Y3ScS6 (R-3) by r2SCAN+rVV10 -> magnetic moment 0.0 μB per atom
α-TeO2 by HSE06 (remark: without LO-TO splitting) -> highest zone-center phonon 814 cm⁻¹; vs measured: highest zone-centre phonon 786 cm⁻¹ (at 85 K, by Raman scattering, on a single crystal)
Ti3GeN (Cmcm) by r2SCAN -> product of λ and the phonons' mean square energy in r2SCAN, with any correction for spin-orbit coupling 365 meV², logarithmic mean energy of the phonons that couple 27.6 meV
HgAs2 (P63/mmc) by optB86b-vdW -> magnetic moment 0.0 μB per atom
orthorhombic MgGeN2 (Pna21) by PBEsol, for one domain at 0 K -> size of the longitudinal piezoelectric coefficient d along c 6.9 pC/N
I-Cu2WS4 (I-42m) by PBEsol, with HSE06's band energies -> acoustic phonons' share of the electrons' resistance, to the nearest 5% 35 %, momentum relaxation time of electrons 50 fs, electron mobility from full matrix elements, along the best axis 65 cm²/(V s), size of the Seebeck coefficient with 10¹⁸ electrons per cm³, by that model 520 μV/K, electrons' density-of-states mass on HSE06's bands 2.10 mₑ, electron mobility in the basal plane 65 cm²/(V s)
YCrTeO6 (P-31c) by HSE06 -> calculated band gap 4.5 eV
TiW2Ge6 (C222) by r2SCAN -> volume 15 Å³ per atom
Sc2SnTe4 (Pnma) by r2SCAN with the gap of HSE06, with independent particles -> highest principal refractive index at 1310 nm 3.64
Ba2ZnO3 (C2/c) by r2SCAN -> lattice thermal conductivity along a at 300 K by the Boltzmann equation in r2SCAN 1.81 W/(m K), lattice thermal conductivity along b at 300 K by the Boltzmann equation in r2SCAN 1.85 W/(m K), lattice thermal conductivity along c at 300 K by the Boltzmann equation in r2SCAN 2.19 W/(m K), free path beyond which half of the heat is carried at 300 K by the Boltzmann equation in r2SCAN 31.5 nm, mean lattice thermal conductivity with one isotope of each element at 300 K by the Boltzmann equation in r2SCAN 1.95 W/(m K), share of the heat-carrying phonons' scattering that is by four-phonon collisions at 300 K by the Boltzmann equation in r2SCAN 8.6 %
(10-1)-oriented Sc3AsTe surface (P21/m) by r2SCAN+rVV10 -> surface energy 0.9 J/m²
MgHgTe2 (I-42d), temperature: 300 by r2SCAN+rVV10 -> lattice thermal conductivity in its best direction at 300 K by the Boltzmann equation in r2SCAN 0.70 W/(m K), mean lattice thermal conductivity with one isotope of each element at 300 K by the Boltzmann equation in r2SCAN 0.67 W/(m K), share of the heat-carrying phonons' scattering that is by four-phonon collisions at 300 K by the Boltzmann equation in r2SCAN 37.0 %, free path beyond which half of the heat is carried at 300 K by the Boltzmann equation in r2SCAN 20.7 nm, lattice thermal conductivity along a at 300 K by the Boltzmann equation in r2SCAN 0.64 W/(m K), lattice thermal conductivity along b at 300 K by the Boltzmann equation in r2SCAN 0.64 W/(m K)